anatase IrO2 [I41/amd], neutral N interstitial, 30-atom cell
functional: r2SCAN+D3(BJ)-ATM
density of states within about 0.4 eV of the Fermi level: 0.468 states/eV per atom

HgSO4, Au substituting for Hg in a sheet, 1 in 4
functional: DFT-PBE
substitution energy: 1.69 eV

rhombohedral V2O3
functional: DFT-PBEsol
net magnetic moment: 0.44 μB per atom

Bi4S3Te3 [Cm, #8]
functional: DFT-HSE06
calculated band gap: 0.84 eV
experiment: Bi2Te1.5S1.5 (alloy, R-3m): band gap = 0.2 eV (ARPES at 10-80 K)

14H-CdI2 [P3m1], sheet, 1 layer
functional: PBE+D3(BJ)
mean distance to the nearest neighbour: 3.006 Å
height between the outermost atoms: 3.484 Å
lattice constant a: 4.242 Å

Fe2CoNi [Pmmm, #47], platinum incorporated on the cobalt sublattice, doped with 12.5% platinum
functional: DFT-PBE
lattice constant a: 2.542 Å
lattice constant b: 3.538 Å
lattice constant c: 5.116 Å
mean distance from the doped site to its 12 nearest neighbours: 2.583 Å
change in volume per atom: 1.575 %

ZrN [I4/mmm, #139], neutral hydrogen interstitial, (001) biaxial strain ε = -0.75%, 32-atom cell, Zr-rich limit
functional: rev-vdW-DF2
remark: doubtful: it includes the strain energy of another functional's geometry
formation energy: 1.44 eV

Na4H3F [Pm-3m, #221]
functional: PET-MAD-S 1.6 (machine-learned potential)
bulk modulus: 27 GPa

SnGe2Si5C4 [Pm, #6]
functional: DFT-PBE
volume: 14.3 Å³ per atom

TiIrSi2 [P21/m, #11], (010) slab, 6.0 Å thick film
functional: DFT-PBE
surface energy: 1.49 J/m²

Y2O3 [R-3c, #167], (0001) slab, 7.6 Å thick film
functional: DFT-HSE06
calculated smallest direct gap: 4.004 eV
experiment: bulk Y2O3 (Ia-3): band gap = 5.6 eV (approximate value)

Al2O3 [R-3], (11-20) surface, 9.6 Å film
functional: SevenNet-l3i5 (machine-learned potential)
surface energy: 1.62 J/m²
experiment: Al2O3 (phase not stated): mean surface energy = 0.905 J/m² (polycrystal)

TiNbO4 [I-4m2, #119], (100) slab, 3.9 Å thick film
functional: DFT-PBEsol
density of states within about 0.2 eV of the Fermi level: 0.368 states/eV per atom

hcp Cu, (0001) slab, 4.2 Å thick film
functional: DFT-PBEsol
mean distance to the nearest neighbour: 2.491 Å
distance between the film's outermost nuclei: 2.024 Å
shortest distance between two atoms: 2.491 Å

Ti3Ag [Pm-3m, #221], (111) slab, 4.7 Å thick film
functional: DFT-PBEsol
surface energy: 1.89 J/m²

GaAl3 [Cmmm], Ge substituting for Al (next to 8 Al and 4 Ga), 1 in 24
functional: optB88-vdW
density of states within about 0.4 eV of the Fermi level: 0.392 states/eV per atom

fluorite-type AuIn2, (110) slab, 11.6 Å thick film
functional: LDA (VWN)
remark: doubtful: it includes the strain energy of another functional's geometry
surface energy: 0.85 J/m²

Hf3TiC2N2 [P4mm, #99], neutral nitrogen-site vacancy (next to 2 Hf and 4 Ti), 32-site supercell, all Δμ = 0 relative to the elemental phases
functional: r2SCAN+SOC
remark: doubtful: it includes the strain energy of another functional's geometry
formation energy: 3.10 eV

tetragonal zircon BiVO4 [I41/amd, #141], (110) slab, 5.2 Å thick film
functional: DFT-PBEsol
calculated band gap: 3.22 eV

AlGaAs2 [Cm], (010) surface, 9.9 Å film
functional: DFT-r2SCAN
electron affinity: 3.84 eV

Ti2N2O [Cmc21, #36], (010) slab, 6.0 Å thick film
functional: DFT (LDA)
remark: doubtful: it includes the strain energy of another functional's geometry
surface energy: 1.57 J/m²

Si3GeN4O2 [P1, #1]
functional: PBE0@PBE
calculated band gap: 6.38 eV

anti-CdI2-type Ti2O, (10-10) slab, 10.2 Å thick film
functional: DFT-PBEsol
mean distance to the nearest neighbour: 2.053 Å
distance between the film's outermost nuclei: 8.955 Å
shortest distance between two atoms: 1.980 Å

HfZrSe4 [I-4m2, #119]
functional: MACE-MPA-0+D3(BJ) (machine-learned potential)
volume: 25.1 Å³ per atom